Simulation summary

Task: estimate the B3LYP result for SrSiF6 (Fm-3m) (on the lattice of SrTiF6).
Answer: calculated smallest direct gap 8.860 eV

Measurements on SrHfO3 (Pnma) find a band gap of 6.1 eV (film, spectroscopic ellipsometry).
Task: estimate the HSE06 result for strontium hafnate (Cmcm) (biaxially strained by +1.5% in the (001) plane).
Answer: calculated smallest direct gap 4.766 eV

Experimentally, Al2S3 (P61) has a band gap of 4.1 eV.
Q: What does HLE17 give for aluminum sulfide (C2/m)?
A: The calculated smallest direct gap is 3.068 eV.

Q: What does HSE06 give for platinum(II) sulfate (I-4)?
A: The calculated smallest direct gap is 3.755 eV.

Task: estimate the DD-r2SCANH result for Sr2ZnCdO2Se2 (Cm) (fixed Sr2ZnCdO2Te2 cell).
Answer: calculated smallest direct gap 3.168 eV

Task: estimate the PBE0 result for Pb2Zn3S2Se3 (R3m) (fixed Hg2Zn3S2Se3 cell).
Answer: calculated smallest direct gap 2.441 eV

Measurements on unstrained GaN (wurtzite, P63mc) find a band gap of 3.44 eV (300 K).
Q: What does LDA give for wurtzite gallium nitride (sheared by +2.25% between the [11-20] and [1-100] axes)?
A: The calculated smallest direct gap is 2.050 eV.

Task: estimate the evGW0@r2SCAN result for C2Br4S2 (P2_1/c) (fixed C2Cl4S2 cell).
Answer: calculated smallest direct gap 4.336 eV